r2SCAN run on ScCdGe (space group P63mc, no. 186) finished: calculated bandgap energy = 0.00 eV
PBEsol run on Ga3P2As (space group I-4m2, no. 119) finished: B0 = 79 GPa
PBEsol run on CaNi2P2 (space group I4/mmm, no. 139) (remark: without LO-TO splitting) finished: highest-frequency Γ mode without LO–TO splitting = 379 1/cm
PBEsol run on theta-TaN (space group P-6m2), +0.75% uniaxial strain along [1-100] (remark: without LO-TO splitting) finished: highest-frequency Γ mode without LO–TO splitting = 552 1/cm
PBEsol run on delafossite copper indium oxide (space group R-3m, no. 166) (remark: doubtful) finished: orientation-averaged phonon thermal conductivity at 300 K = 24.84 W/m-K, c-axis κ_lat at 300 K = 29.22 W/m-K, isotropic average of the lattice thermal conductivity tensor at 300 K in the absence of isotopic disorder = 25.27 W/m-K
PBE+U run on Cu2SiO3 (space group Cmc21, no. 36) finished: calculated smallest direct gap = 1.954 eV
HSE06+D3(BJ) run on Al3PAs2 (space group P3m1), -1% biaxial strain in the (10-10) plane finished: calculated bandgap energy = 1.98 eV
MEAM (force field) run on AlN (aluminum nitride), at 4 GPa finished: frequency of the lowest Γ-point optical mode (negative values denote imaginary frequencies) = 195.7 1/cm
PBE0@PBE run on alpha-germanium telluride, +0.75% (0001) biaxial strain finished: calculated smallest direct gap = 1.547 eV
r2SCAN+SOC run on Hf2MoTiN4 (space group I4/mmm, no. 139) finished: N(E) within ~0.2 eV of EF = 0.563 states/eV per atom
LDA run on LiRuAl2 (space group Fm-3m, no. 225) finished: elastic tensor component C44 = 110.2 GPa, isotropic Poisson ratio (VRH) = 0.292, speed of sound (longitudinal, polycrystalline) = 6.645 km/s, transverse elastic wave velocity in the polycrystal = 3.601 km/s, Debye temperature derived from elastic moduli = 508.9 K
AM05 run on RbNa2 (space group P-3m1, no. 164) (remark: doubtful: it includes the strain energy of another functional's geometry) finished: ΔE_mix vs. Im-3m Rb and Im-3m Na = 52.71 meV atom⁻¹
PBEsol run on rock-salt CaTe (space group Fm-3m) finished: atomic volume = 31.1 Å³ per atom; vs lab value: volume 31.93 Å³/atom (diffraction)
PBEsol run on RuMo (space group P-6m2, no. 187) (remark: without LO-TO splitting) finished: highest-frequency Γ mode without LO–TO splitting = 161 1/cm
PBEsol run on LiAsF6 (lithium hexafluoroarsenate) (space group R-3, no. 148) finished: B0 = 18 GPa
PET-OMAD-S (machine-learned potential) run on CuAgAl2S4 (space group I-4, no. 82) finished: transverse elastic wave velocity in the polycrystal = 2.541 km/s, Debye temperature derived from elastic moduli = 317.4 K
PBE0@PBE run on KLiSe (space group P4/nmm) finished: calculated smallest direct gap = 4.338 eV
PBEsol run on RhO2 (rhodium dioxide) (space group P42/mnm, no. 136) finished: cell parameter a = 4.465 angstrom, cell parameter along the c axis = 3.079 angstrom, density ρ = 7.299 g/cm3, ⟨dNN⟩ = 1.938 angstrom; vs lab value: a = 4.486, c = 3.088 Å (rutile), density 7.2 g/cm³
SevenNet-l3i5 (machine-learned potential) run on CuWAl6 (space group P4/mmm, no. 123) finished: elastic tensor component C44 = 22.17 GPa, isotropic Poisson ratio (VRH) = 0.397, speed of sound (longitudinal, polycrystalline) = 5.220 km/s, transverse elastic wave velocity in the polycrystal = 2.160 km/s, Debye temperature derived from elastic moduli = 296.8 K
r2SCAN+D3(BJ) run on GaAlO3 (space group R3m, no. 160) finished: atomic volume = 10.0 Å³ per atom
PBEsol run on K2MgZnF6 (space group Fm-3m) finished: Hill-averaged shear modulus GH = 41.06 GPa, polycrystalline Young's modulus (Hill) = 104.7 GPa, highest Γ-point phonon frequency of the simulation cell = 516.9 1/cm, enthalpy of mixing ΔH_mix from the Pm-3m end members KZnF3 and KMgF3 = 1.336 meV atom⁻¹, isotropic Poisson ratio (VRH) = 0.274, speed of sound (longitudinal, polycrystalline) = 6.056 km/s
PBEsol run on Cu2TlS2 (space group I4/mmm, no. 139) finished: atomic volume = 18.3 Å³ per atom; vs lab value: volume 19.09 Å³/atom (diffraction)
PBEsol run on rock-salt scandium phosphide (space group Fm-3m, no. 225) finished: atomic volume = 18.1 Å³ per atom; vs lab value: volume 18.74 Å³/atom (diffraction)
PBEsol run on alpha-boron suboxide, (0001) in-plane biaxial strain of -3%, no out-of-plane cell relaxation finished: E_strained − E_unstrained = 31.88 meV atom⁻¹, average in-plane normal stress (+ tensile, − compressive) = -24.34 GPa
PBEsol run on Li2PdSb (space group F-43m, no. 216), at the lattice parameters of Li2PdAl finished: ⟨dNN⟩ = 2.613 angstrom, avg. NN distance at the Sb site (8 neighbors) = 2.613 angstrom
PET-OMat-S (machine-learned potential) run on Ti2YN (space group P63/mmc) finished: atomic volume = 16.7 Å³ per atom
PBEsol run on NaCl-type scandium monosulfide finished: N(E) within ~0.2 eV of EF = 0.506 states/eV per atom, mean magnitude of the group velocity on the Fermi surface = 7.537 10⁵ m/s, Hill-averaged shear modulus GH = 59.88 GPa, polycrystalline Young's modulus (Hill) = 152.2 GPa, elastic tensor component C11 = 272.8 GPa, elastic tensor component C12 = 29.85 GPa
r2SCAN run on TaMoW2 (space group P4/mmm, no. 123) finished: N(E) within ~0.2 eV of EF = 0.352 states/eV per atom, Hill-averaged shear modulus GH = 124.5 GPa, polycrystalline Young's modulus (Hill) = 325.0 GPa, elastic tensor component C11 = 437.3 GPa, elastic tensor component C12 = 223.7 GPa, elastic tensor component C13 = 175.8 GPa
PBEsol run on zinc-blende cadmium selenide (space group F-43m, no. 216) finished: atomic volume = 28.2 Å³ per atom; vs lab value: CdSe (P63mc): volume 28.05 Å³/atom (diffraction)
GW (G₀W₀@PBE) run on zinc-blende AlP (space group F-43m) finished: calculated bandgap energy = 2.34 eV; vs lab value: band gap 2.42 eV (zincblende, 300 K, indirect)
PBEsol run on AlB2N2P (space group I-4m2, no. 119) finished: frequency of the lowest Γ-point optical mode (negative values denote imaginary frequencies) = 276.9 1/cm
PBEsol run on CrB-type BaPb (space group Cmcm, no. 63) finished: N(E) within ~0.2 eV of EF = 0.423 states/eV per atom, Hill-averaged shear modulus GH = 14.09 GPa, polycrystalline Young's modulus (Hill) = 36.26 GPa, isotropic Poisson ratio (VRH) = 0.286, speed of sound (longitudinal, polycrystalline) = 2.564 km/s, transverse elastic wave velocity in the polycrystal = 1.403 km/s